Computed values

yttrium zirconate pyrochlore, -0.8% biaxial strain in the (001) plane; r2SCAN+rVV10; electron effective mass: 0.75 m_e
ThFe2 (Fd-3m), at 12 GPa; DFT (r2SCAN); volume: 15.8 Å³/atom [measured: ThFe2 (I4/mmm) at ambient pressure: volume = 26.69 Å³/atom (diffraction)]
Pb2BiNbO6 (Amm2); mBJ; electron effective mass: 0.76 m_e
Al4TeSe2S (P3m1); PBE+D3(BJ); lowest optical phonon at the zone centre (negative if imaginary): 22.83 cm⁻¹
Ta2SiSe2, two-dimensional crystal, on the lattice of Ta2SiS2; DFT-PBEsol; density of states within about 0.2 eV of the Fermi level: 0.324 states/eV per atom
PtCo2Al6 (P4/mmm), at 2 GPa; DFT-PBE; change in volume: -1.566 %
defect chalcopyrite cadmium selenogallate, -1.5% biaxial strain in the (001) plane; revTPSS; electron effective mass: 0.15 m_e [measured: unstrained CdGa2Se4 (I-4): electron mass = 0.14 m_e (single crystal, 13 K, analysis of measured exciton spectra)]
In3Sc5N8 (P3m1); PET-OMAD-S+D3(BJ) (machine-learned potential); bulk modulus: 161 GPa